DFT results

| Formula | Symmetry | System | Functional | Remark | Highest Γ-point phonon frequency [cm-1] | experiment |
|---|---|---|---|---|---|---|
| CoRh2Pd | I-4m2 | - | PBEsol | without LO-TO splitting | 239 | - |
| TlK₂AsF₆ | #146 | - | PBEsol | without LO-TO splitting | 505 | - |
| ZrBi₂CaO₆ | #146 | - | PBEsol | without LO-TO splitting | 629 | - |
| AlGa₂BP₄ | #38 | -4.5% axial strain along [010] at fixed cross-section | r²SCAN | without LO-TO splitting | 671 | - |
| Cu2N2C2SO | Pm | - | MACE-MPA-0+D3(BJ) (machine-learned potential) | doubtful: it relaxed to a cell whose proportions differ from the given one's by over 8%; without LO-TO splitting | 2241 | - |
| Cu2Tl2Se3S | C2 | at 4 GPa | SevenNet-l3i5 (machine-learned potential) | without LO-TO splitting | 324 | - |
| CaAgSeI | R-3m | - | rVV10 | without LO-TO splitting | 223 | - |
| SnAu | #191 | same cell size and shape as CuSn | MACE-MPA-0 (machine-learned potential) | without LO-TO splitting | 247 | - |
| Sn3Si2Ge | Imm2 | - | r²SCAN | without LO-TO splitting | 383 | - |
| ZnBa₂O₂ClBr | #107 | - | GAM | without LO-TO splitting | 365 | - |
| Al₂Ga₃PAs₄ | #160 | under uniaxial strain of -2.4% in the [112̄0] direction | PBEsol0 | without LO-TO splitting | 401 | - |
| LuCuO2 | P63/mmc | - | r²SCAN | without LO-TO splitting | 747 | - |
| AgTi₂ | #139 | under uniaxial strain of -2% in the [100] direction | GAM | without LO-TO splitting | 304 | - |
| V₂CoO₆ | #12 | - | r²SCAN | without LO-TO splitting | 967 | - |
| Y₂SiAlC | #123 | - | PBEsol | without LO-TO splitting | 808 | - |
| GaInPSb | #156 | - | r²SCAN | without LO-TO splitting | 330 | - |
| NbLaBa₂O₆ | #87 | - | PET-OMAD-S (machine-learned potential) | without LO-TO splitting | 736 | - |
| NbAs₂ | #12 | (100) in-plane biaxial strain of +1.5% | r²SCAN | without LO-TO splitting | 281 | unstrained NbAs2 (monoclinic, C2/m): highest zone-centre phonon = 300 cm⁻¹ (single crystal, 10 K, polarized Raman scattering) |
| Cs₂TeO₄ | #139 | same cell size and shape as Rb₂TeO₄ | r²SCAN | without LO-TO splitting | 790 | - |
| MoHfS₃Te | #156 | - | HSE06+D3(BJ) | without LO-TO splitting | 468 | - |
| AlGaB₂P₄ | #6 | (100) in-plane biaxial strain of -1.6% | HSE06 | without LO-TO splitting | 760 | - |
| PdCsO₆I | #149 | - | PBEsol | without LO-TO splitting | 647 | - |
| CaP₄ | #14 | - | PBEsol | without LO-TO splitting | 476 | - |
| AlZnTi₆ | #200 | - | PBEsol | without LO-TO splitting | 320 | - |